Relaxed structures from a DFT study of interstitial Fe in GeO2 (P42/mnm)

They can include metastable forms and reference structures, such as a clean host or a free molecule. Learned potentials proposed many of the starting structures, and made any amorphous part.

A periodic cell (FeGe32O64, charge +2, net moment 4 μB), relaxed in HSE06 with forces of up to 0.15 eV/Å left:
97
Lattice="0 8.8233 -5.7402 8.8233 0 -5.7402 -8.8233 0 -5.7402" pbc="T T T"
O 0.88 7.969 -15.779
Ge -0.041 4.444 -14.32
O 1.33 5.772 -14.349
O -1.327 7.465 -14.349
O 3.066 7.471 -14.333
Ge 0.045 8.794 -14.318
O 0.872 3.573 -12.923
O -0.865 5.266 -12.888
Ge -2.174 6.633 -12.921
Ge 2.178 6.605 -12.924
O -3.528 7.97 -12.898
O 0.87 7.972 -12.887
O 5.295 7.97 -12.92
O -1.308 3.047 -11.486
Ge 0.03 4.422 -11.471
Ge -4.388 4.582 -11.506
O -3.055 5.842 -11.486
O 1.337 5.76 -11.475
O 3.058 7.395 -11.486
O -5.759 7.47 -11.485
O -1.331 7.48 -11.476
Ge 4.392 8.656 -11.504
Ge -0.026 8.816 -11.472
O -0.776 0.802 -10.039
Fe -4.41 2.207 -10.039
Ge -1.924 2.151 -10.038
Ge 2.217 2.2 -10.041
O 0.861 3.544 -10.039
O 5.275 3.562 -10.039
O -3.445 3.802 -10.039
O 3.55 5.245 -10.039
O -5.285 5.312 -10.039
O -0.861 5.257 -10.039
Ge -6.629 6.645 -10.037
Ge 2.181 6.585 -10.038
Ge 6.633 6.593 -10.04
Ge -2.177 6.653 -10.04
O 5.291 7.926 -10.039
O -3.545 7.993 -10.039
O 0.864 7.982 -10.039
O -3.057 1.367 -8.66
O -5.764 3.047 -8.659
Ge 4.408 0.011 -8.608
O 1.364 1.348 -8.594
O 5.748 1.366 -8.597
O -1.307 3.048 -8.592
O 3.078 3.047 -8.597
O 7.465 3.068 -8.594
Ge 0.03 4.422 -8.608
Ge 4.419 4.404 -8.607
Ge -4.388 4.582 -8.572
O -3.054 5.843 -8.592
O 1.335 5.758 -8.603
O 5.763 5.768 -8.593
O 3.06 7.396 -8.592
O -1.332 7.479 -8.603
Ge 4.393 8.656 -8.574
Ge -0.025 8.816 -8.606
O -5.256 0.833 -7.207
O -0.869 0.842 -7.183
Ge -6.601 2.205 -7.162
Ge -2.218 2.209 -7.165
Ge 2.222 2.206 -7.173
Ge 6.606 2.209 -7.175
O -3.562 3.581 -7.206
O 0.872 3.573 -7.155
O -5.291 5.269 -7.158
O -0.865 5.266 -7.191
O 3.532 5.268 -7.18
Ge -2.174 6.633 -7.154
Ge 2.179 6.605 -7.158
O 0.87 7.971 -7.19
O 3.567 0.833 -7.132
O 5.261 3.581 -7.132
Ge -0.041 4.444 -5.759
Ge 0.045 8.795 -5.76
Ge -4.415 0.011 -5.73
O -7.461 1.347 -5.744
O -3.074 1.367 -5.741
O 1.311 1.367 -5.746
O 5.768 1.368 -5.679
O -5.744 3.049 -5.742
O 3.061 3.048 -5.678
O -1.359 3.067 -5.744
Ge -4.404 4.404 -5.731
O -3.061 5.767 -5.745
O 1.332 5.773 -5.729
O -1.326 7.466 -5.729
O 3.448 0.612 -4.299
O -5.271 0.853 -4.299
O -0.856 0.87 -4.299
Ge -2.213 2.215 -4.298
Ge 1.928 2.264 -4.3
O 0.781 3.612 -4.299
O -0.876 5.27 -4.299
O 1.312 1.368 -2.851
O -0.869 0.842 -1.415

A periodic cell (FeGe32O64, charge +4, net moment 2 μB), relaxed in DD-RSH-CAM with forces of up to 0.15 eV/Å left:
97
Lattice="0 8.8233 -5.7402 8.8233 0 -5.7402 -8.8233 0 -5.7402" pbc="T T T"
O 0.973 8.099 -15.965
O -1.299 7.46 -14.379
O 1.31 5.775 -14.338
O 0.826 3.62 -12.91
O -0.867 5.263 -12.916
Ge -2.149 6.601 -12.91
Ge 2.195 6.63 -12.9
O -3.51 7.988 -12.93
O 0.865 8.008 -12.932
O 5.263 7.952 -12.909
O 1.292 1.485 -11.474
O -1.362 3.039 -11.474
O 3.046 3.096 -11.474
Ge -4.368 4.376 -11.474
Ge -0.048 4.45 -11.474
Ge 4.421 4.454 -11.474
O -3.054 5.787 -11.474
O 1.326 5.795 -11.474
O 5.746 5.762 -11.474
O -5.708 7.342 -11.474
O -1.347 7.493 -11.474
O 3.053 7.466 -11.474
Ge 4.393 8.804 -11.474
Ge 8.458 8.782 -11.474
O -0.906 0.839 -10.019
Ge -2.267 2.225 -10.038
Ge 2.167 2.419 -9.992
O -3.549 3.563 -10.032
O 0.825 3.62 -10.038
O 5.275 3.576 -10.049
O -5.242 5.206 -10.038
O -0.867 5.264 -10.032
O 3.545 5.261 -10.027
Ge -6.584 6.408 -9.992
Ge -2.149 6.601 -10.038
Ge 2.195 6.63 -10.049
Ge 6.583 6.57 -10.016
O -3.51 7.988 -10.018
O 0.865 8.008 -10.016
O 5.263 7.952 -10.039
Ge -0.002 0.059 -8.576
O -3.117 1.366 -8.57
O 1.36 1.393 -8.646
O 5.706 1.366 -8.638
O -5.726 3.051 -8.611
O -1.359 3.051 -8.627
O 3.097 3.051 -8.598
O 7.465 3.051 -8.582
Ge -4.374 4.411 -8.584
Ge -0.042 4.415 -8.584
Ge 4.449 4.411 -8.624
Ge 8.782 4.415 -8.624
O -3.057 5.776 -8.627
O 1.31 5.775 -8.61
O 5.766 5.776 -8.582
O -5.776 7.433 -8.646
O 3.047 7.434 -8.562
O -1.299 7.461 -8.57
Ge -4.414 8.768 -8.576
Ge 4.409 8.768 -8.632
O 3.542 0.819 -7.192
O -0.856 0.875 -7.169
Ge 2.212 2.196 -7.159
Ge 6.557 2.225 -7.17
Ge -2.176 2.256 -7.192
Ge -6.656 2.418 -7.215
O -3.548 3.576 -7.159
O 0.862 3.566 -7.181
O 5.275 3.563 -7.176
O 3.582 5.206 -7.17
O -5.279 5.261 -7.182
O -0.868 5.251 -7.159
Ge 2.24 6.407 -7.215
Ge -2.24 6.57 -7.192
O -5.389 0.728 -6.982
O 0.973 8.1 -6.982
Fe -6.62 0.002 -5.734
Ge -4.051 0.045 -5.734
Ge 0.014 0.022 -5.734
O 5.754 1.333 -5.734
O -3.002 1.43 -5.734
O 1.355 1.361 -5.734
O 3.081 3.032 -5.734
O -1.338 3.065 -5.734
Ge -0.014 4.372 -5.734
O 1.361 5.731 -5.734
O -1.414 7.397 -5.734
O -5.389 0.727 -4.486
O 3.542 0.818 -4.276
O -0.856 0.875 -4.299
Ge 2.212 2.196 -4.309
Ge -2.176 2.256 -4.276
O 0.862 3.566 -4.286
O -0.868 5.251 -4.309
Ge -0.002 0.059 -2.892
O 1.36 1.393 -2.822
O -0.906 0.839 -1.449

A periodic cell (FeGe32O64, charge +4, net moment 4 μB), relaxed in DD-RSH-CAM:
97
Lattice="0 8.8233 -5.7402 8.8233 0 -5.7402 -8.8233 0 -5.7402" pbc="T T T"
O 0.918 8.072 -15.926
O -1.313 7.459 -14.376
O 1.308 5.762 -14.326
Ge 4.407 8.785 -14.326
O 0.827 3.615 -12.906
O -0.866 5.265 -12.915
Ge -2.152 6.603 -12.909
Ge 2.198 6.631 -12.897
O -3.509 7.981 -12.927
O 0.867 8.002 -12.931
O 5.254 7.952 -12.915
O 1.292 1.496 -11.474
O -1.365 3.044 -11.474
O 3.055 3.09 -11.474
Ge -4.367 4.375 -11.474
Ge -0.049 4.452 -11.474
Ge 4.424 4.452 -11.474
O -3.051 5.782 -11.474
O 1.33 5.79 -11.474
O 5.74 5.757 -11.474
O -5.708 7.33 -11.474
O 7.39 7.388 -11.474
O -1.346 7.492 -11.474
O 3.053 7.468 -11.474
Ge 4.391 8.808 -11.474
Ge 8.427 8.769 -11.475
Ge 2.198 6.631 -10.051
O -0.907 0.846 -10.021
Ge -2.264 2.224 -10.039
Ge 2.183 2.434 -9.979
O -3.55 3.562 -10.034
O 0.827 3.615 -10.042
O 5.276 3.572 -10.046
O -5.243 5.211 -10.042
O -0.866 5.265 -10.034
O 3.547 5.258 -10.026
Ge -6.599 6.393 -9.979
Ge -2.152 6.603 -10.039
Ge 6.571 6.567 -10.011
O -3.509 7.981 -10.021
O 0.867 8.002 -10.018
O 5.254 7.952 -10.033
O 1.371 1.393 -8.652
O -5.787 7.434 -8.651
Ge 0.001 0.041 -8.586
O -3.103 1.368 -8.572
O 5.721 1.368 -8.636
O -5.724 3.064 -8.622
O -1.354 3.056 -8.629
O 3.099 3.064 -8.586
O 7.469 3.056 -8.579
Ge -4.37 4.413 -8.587
Ge -0.046 4.413 -8.587
Ge 4.453 4.413 -8.621
Ge 8.778 4.413 -8.621
O -3.062 5.771 -8.629
O 1.308 5.762 -8.622
O 5.761 5.771 -8.579
O 3.037 7.434 -8.557
O -1.313 7.459 -8.572
Ge 4.407 8.785 -8.623
O 3.541 0.825 -7.191
O -0.847 0.874 -7.175
Ge 2.209 2.196 -7.157
Ge 6.559 2.224 -7.169
Ge -2.164 2.259 -7.197
Ge -6.64 2.433 -7.229
O -3.547 3.572 -7.161
O 0.86 3.569 -7.182
O 5.273 3.562 -7.174
O 3.581 5.211 -7.166
O -5.277 5.258 -7.182
O -0.869 5.254 -7.162
Ge 2.225 6.393 -7.229
Ge -2.252 6.567 -7.197
O -5.334 0.754 -7.022
O 0.917 8.073 -7.022
Fe -6.62 0.002 -5.734
Ge 0.016 0.018 -5.734
Ge -4.02 0.057 -5.734
O 5.753 1.334 -5.734
O -2.982 1.439 -5.734
O 1.354 1.359 -5.734
O 3.077 3.036 -5.734
O -1.332 3.07 -5.734
Ge -0.017 4.374 -5.734
O 1.352 5.737 -5.734
O -5.333 0.754 -4.446
O 3.54 0.825 -4.277
O -0.847 0.874 -4.293
Ge 2.209 2.196 -4.311
Ge -2.164 2.259 -4.271
O 0.861 3.569 -4.286
O -0.869 5.254 -4.306
Ge 0.001 0.041 -2.883
O 1.37 1.393 -2.817
O -0.907 0.846 -1.447

A periodic cell (FeGe32O64, charge +3, net moment 1 μB), relaxed in DD-RSH-CAM with forces of up to 0.14 eV/Å left:
97
Lattice="0 8.8233 -5.7402 8.8233 0 -5.7402 -8.8233 0 -5.7402" pbc="T T T"
O 0.937 8.107 -15.933
O 1.331 5.786 -14.352
O -1.306 7.478 -14.384
O 0.834 3.649 -12.919
O -0.856 5.293 -12.924
Ge -2.151 6.623 -12.917
Ge 2.211 6.645 -12.913
O -3.501 7.993 -12.93
O 0.874 8.011 -12.938
O 5.259 7.972 -12.925
O 1.306 1.563 -11.481
O -1.359 3.069 -11.481
O 3.071 3.13 -11.482
Ge -4.361 4.385 -11.481
Ge -0.039 4.472 -11.481
Ge 4.43 4.463 -11.481
O -3.04 5.788 -11.481
O 1.344 5.807 -11.481
O 5.755 5.774 -11.481
O -5.706 7.295 -11.481
O 7.403 7.426 -11.481
O -1.337 7.505 -11.481
O 3.059 7.488 -11.481
Ge 8.494 8.793 -11.483
O 5.285 3.583 -10.054
O -0.899 0.864 -10.032
Ge -2.249 2.234 -10.045
Ge 2.167 2.421 -10.019
O -3.544 3.564 -10.038
O 0.834 3.648 -10.043
O -5.233 5.208 -10.042
O -0.856 5.293 -10.038
O 3.566 5.282 -10.033
Ge -6.564 6.435 -10.018
Ge -2.151 6.622 -10.045
Ge 2.21 6.644 -10.05
Ge 6.582 6.595 -10.021
O -3.5 7.992 -10.031
O 0.874 8.01 -10.024
O 5.259 7.972 -10.037
O 1.367 1.407 -8.652
O -5.766 7.45 -8.652
Ge 0.022 0.053 -8.605
O -3.093 1.379 -8.577
O 5.731 1.379 -8.643
O -5.731 3.071 -8.609
O -1.349 3.074 -8.633
O 3.092 3.072 -8.612
O 7.474 3.075 -8.589
Ge -4.371 4.417 -8.59
Ge -0.028 4.439 -8.591
Ge 4.451 4.418 -8.63
Ge 8.795 4.439 -8.631
O -3.05 5.782 -8.633
O 1.332 5.785 -8.61
O 5.773 5.782 -8.588
O 3.057 7.45 -8.569
O -1.307 7.478 -8.579
Ge -4.42 8.804 -8.604
Ge 4.402 8.804 -8.617
O 3.55 0.846 -7.198
O -0.835 0.884 -7.185
Ge 2.214 2.213 -7.172
Ge 6.575 2.234 -7.176
Ge -2.159 2.261 -7.2
Ge -6.659 2.421 -7.203
O -3.537 3.583 -7.167
O 0.858 3.574 -7.188
O 5.279 3.564 -7.183
O 3.59 5.208 -7.179
O -5.258 5.282 -7.189
O -0.862 5.273 -7.167
Ge 2.257 6.435 -7.203
Ge -2.24 6.595 -7.2
O -5.336 0.749 -7.029
O 0.936 8.107 -7.03
Fe -6.612 0.017 -5.741
Ge 0.022 0.031 -5.741
Ge 4.402 0.002 -5.74
Ge -4.07 0.063 -5.739
O -2.979 1.43 -5.741
O 1.364 1.368 -5.741
O 5.76 1.351 -5.74
O 3.08 3.05 -5.74
O -1.331 3.082 -5.741
Ge -0.006 4.393 -5.74
O 1.353 5.727 -5.74
O -5.336 0.749 -4.451
O 3.55 0.846 -4.283
O -0.835 0.884 -4.296
Ge 2.213 2.212 -4.309
Ge -2.159 2.262 -4.281
O 0.859 3.575 -4.293
O -0.862 5.273 -4.314
Ge 0.021 0.052 -2.877
O 1.367 1.406 -2.83
O -0.899 0.865 -1.45

A periodic cell (FeGe32O64, charge +3, net moment 5 μB), relaxed in DD-RSH-CAM with forces of up to 0.21 eV/Å left:
97
Lattice="0 8.8233 -5.7402 8.8233 0 -5.7402 -8.8233 0 -5.7402" pbc="T T T"
O 0.882 8.09 -15.909
O 1.328 5.788 -14.352
O -1.315 7.472 -14.38
O 0.837 3.667 -12.925
O -0.861 5.293 -12.923
Ge -2.154 6.621 -12.916
Ge 2.211 6.647 -12.912
O -3.486 7.988 -12.931
O 0.877 8.011 -12.938
O 5.255 7.974 -12.927
O 1.283 1.597 -11.481
O -1.354 3.069 -11.481
O 3.078 3.126 -11.481
Ge -4.358 4.38 -11.481
Ge -0.042 4.476 -11.481
Ge 4.43 4.463 -11.481
O -3.045 5.787 -11.481
O 1.342 5.81 -11.481
O 5.744 5.775 -11.48
O -5.682 7.259 -11.481
O 7.38 7.419 -11.481
O -1.336 7.504 -11.481
O 3.064 7.486 -11.481
Ge 8.449 8.792 -11.48
O 5.291 3.583 -10.056
Ge 2.211 6.647 -10.05
O -0.913 0.869 -10.03
Ge -2.246 2.236 -10.044
Ge 2.16 2.443 -10.015
O -3.539 3.563 -10.039
O 0.837 3.667 -10.037
O -5.236 5.189 -10.037
O -0.861 5.294 -10.039
O 3.559 5.276 -10.031
Ge -6.56 6.414 -10.015
Ge -2.154 6.621 -10.045
Ge 6.572 6.591 -10.017
O -3.487 7.989 -10.03
O 0.877 8.011 -10.024
O 5.255 7.974 -10.034
O 1.371 1.407 -8.661
O -5.77 7.449 -8.661
Ge 0.015 0.04 -8.608
O -3.085 1.384 -8.581
O 5.739 1.384 -8.64
O -5.727 3.069 -8.61
O -1.342 3.079 -8.634
O 3.096 3.069 -8.612
O 7.481 3.079 -8.587
Ge -4.366 4.411 -8.589
Ge -0.033 4.446 -8.589
Ge 4.457 4.411 -8.633
Ge 8.79 4.446 -8.633
O -3.057 5.778 -8.634
O 1.328 5.788 -8.609
O 5.766 5.777 -8.587
O 3.053 7.449 -8.561
O -1.315 7.472 -8.581
Ge -4.415 8.817 -8.608
Ge 4.408 8.817 -8.612
O 3.547 0.846 -7.197
O -0.831 0.883 -7.187
Ge 2.213 2.21 -7.172
Ge 6.578 2.235 -7.177
Ge -2.149 2.265 -7.205
Ge -6.663 2.443 -7.207
O -3.533 3.583 -7.165
O 0.865 3.58 -7.19
O 5.284 3.563 -7.182
O 3.587 5.189 -7.185
O -5.264 5.276 -7.19
O -0.867 5.273 -7.166
Ge 2.264 6.414 -7.206
Ge -2.251 6.591 -7.205
O -5.282 0.767 -7.053
O 0.881 8.09 -7.053
Fe -6.611 0.016 -5.741
Ge 0.024 0.029 -5.741
Ge 4.4 0.004 -5.741
Ge -4.026 0.065 -5.742
O -2.956 1.438 -5.74
O 1.36 1.371 -5.74
O 5.76 1.353 -5.74
O 3.081 3.046 -5.741
O -1.32 3.081 -5.741
Ge -0.007 4.394 -5.74
O 1.345 5.73 -5.741
O -5.281 0.766 -4.429
O 3.547 0.845 -4.284
O -0.831 0.883 -4.295
Ge 2.213 2.21 -4.309
Ge -2.148 2.266 -4.276
O 0.865 3.58 -4.291
O -0.867 5.273 -4.316
Ge 0.015 0.04 -2.873
O 1.371 1.407 -2.82
O -0.913 0.868 -1.451
